| compound | space group | system | measured | theory | result |
|---|---|---|---|---|---|
| cubic RbMnCl3 | - | - | - | r²SCAN+U+rVV10 fit to orders, mean field | molecular-field Néel point (fit to ordered spin states) 150 K |
| Ba2VWO6 | Fm-3m | transition: Néel | - | r²SCAN+U fit to orders | molecular-field Néel point (fit to ordered spin states) 136 K; θCW (fit to energies of magnetic configurations) -365 K; spin-wave bandwidth (total-energy mapping method) 44 meV; spin-wave velocity vsw from exchange constants fitted to different magnetic orders 27.3 km s⁻¹ |
| NiTiN2 | I41/amd, #141 | transition: Néel | - | r²SCAN fit to orders, mean field | molecular-field Néel point (fit to ordered spin states) 1013 K |
| BaSrNiPoO6 | I-4 | transition: Néel | - | r²SCAN+U fit to orders, mean field | molecular-field Néel point (fit to ordered spin states) 179 K |
| MnFeTaO6 | P-421m, #113 | transition: Néel | - | r²SCAN fit to orders, mean field | molecular-field Néel point (fit to ordered spin states) 614 K |
| AgFe2Cl7 | C2/c | transition: Néel | - | r²SCAN+U+rVV10 fit to orders, mean field | molecular-field Néel point (fit to ordered spin states) 360 K |
| Rb2FeCl4 | I4/mmm, #139 | - | - | r²SCAN+U+rVV10 fit to orders, mean field | molecular-field Néel point (fit to ordered spin states) 162 K |
| SrMnCl4 | I41/a | - | - | r²SCAN+U+rVV10 fit to orders, mean field | molecular-field Néel point (fit to ordered spin states) 9 K |
| orthorhombic LaFeO3 | - | transition: Néel | Curie-Weiss temperature -2000 K (very approximate, Curie-Weiss law poorly obeyed) | r²SCAN fit to orders | molecular-field Néel point (fit to ordered spin states) 1129 K; θCW (fit to energies of magnetic configurations) -1313 K; spin-wave bandwidth (total-energy mapping method) 120 meV; spin-wave velocity vsw from exchange constants fitted to different magnetic orders 41.2 km s⁻¹ |
| TiTcO4 | I41md, #109 | transition: Néel | - | r²SCAN+U fit to orders | molecular-field Néel point (fit to ordered spin states) 308 K; θCW (fit to energies of magnetic configurations) -587 K; spin-wave bandwidth (total-energy mapping method) 58 meV; spin-wave velocity vsw from exchange constants fitted to different magnetic orders 10.9 km s⁻¹ |
| KFeO2 | P212121 | transition: Néel | - | r²SCAN+U fit to orders, mean field | molecular-field Néel point (fit to ordered spin states) 1313 K |
| NiO | P63/mmc, #194 | transition: Néel | NiO (Fm-3m): Curie-Weiss temperature -1310 K, highest magnon energy 117 meV (roughly, at 78 K, by inelastic neutron scattering, on a crystal with four domains) | r²SCAN+U fit to orders | molecular-field Néel point (fit to ordered spin states) 362 K; θCW (fit to energies of magnetic configurations) -319 K; spin-wave bandwidth (total-energy mapping method) 101 meV; spin-wave velocity vsw from exchange constants fitted to different magnetic orders 30.5 km s⁻¹ |